First-principles data

Task: estimate the DFT-r2SCAN result for L10 AuCu (#123).
Answer: lattice parameter a 2.808 Å, c lattice constant 3.688 Å, crystal density 14.88 g/cm3, mean nearest-neighbour distance 2.709 Å, shortest center-to-vertex distance in the Au coordination polyhedron 2.709 Å and longest Au–X distance (X = first-shell neighbor) 2.808 Å
When it is measured, a = 2.8, c = 3.67 Å (diffraction). When AuCu (tetra-auricupride, P4/mmm) is measured, the density is 15.03 g/cm³.

Task: estimate the DFT-r2SCAN result for InAl2P3 (I-4m2) (at 4 GPa).
Answer: lattice parameter a 3.909 Å, c lattice constant 16.59 Å, crystal density 3.427 g/cm3, mean nearest-neighbour distance 2.369 Å, shortest center-to-vertex distance in the P coordination polyhedron 2.341 Å and longest P–X distance (X = first-shell neighbor) 2.492 Å

Task: estimate the DFT-r2SCAN result for Ba4C2CuLiO10 (#121).
Answer: lattice parameter a 5.761 Å, c lattice constant 15.26 Å, crystal density 5.273 g/cm3 and mean nearest-neighbour distance 1.807 Å

Task: estimate the r2SCAN+D3(BJ) result for STeTi (#187) (P = 4.5 GPa).
Answer: lattice parameter a 3.407 Å, c lattice constant 12.41 Å, crystal density 5.523 g/cm3, mean nearest-neighbour distance 2.583 Å, shortest center-to-vertex distance in the S coordination polyhedron 2.448 Å and longest S–X distance (X = first-shell neighbor) 2.448 Å